Computed values

formula & space group & system & theory & volume [Å³ per atom] & experiment \\
\hline
rhombohedral Li$_2$NaInCl$_6$ & R3, #146 & -0.8% isotropic strain within the (10-10) plane & r2SCAN+D3(BJ) & 21 & - \\
Si5C & P3m1 & +1.6% biaxial strain in the (0001) plane & GFN1-xTB (tight binding) & 19 & - \\
A15 Ti$_3$Pt & - & at p = 3 GPa & PBEsol & 15 & Ti3Pt (Pm-3n) at ambient pressure: volume = 15.91 Å³/atom (diffraction) \\
tetragonal Ta$_3$Ru & P4/mmm, #123 & - & r²SCAN & 17 & - \\
hexagonal ZrTi & P-6m2, #187 & (1,1) superlattice & PET-OMat-S (machine-learned potential) & 21 & - \\
Mg4SSeTe2 & R3m & - & PBEsol & 29 & - \\
orthorhombic MoW$_3$ & Immm, #71 & - & EAM (force field) & 16 & - \\
tetragonal LaAuCdGe$_2$ & I-4m2, #119 & - & PBEsol & 21 & - \\